Within GGA-PBEsol, Mg3P2 (Pn-3m) is found to have a volume of 22.1 Å³ per atom. In experiments on it, the volume is 20.75 Å³/atom (diffraction).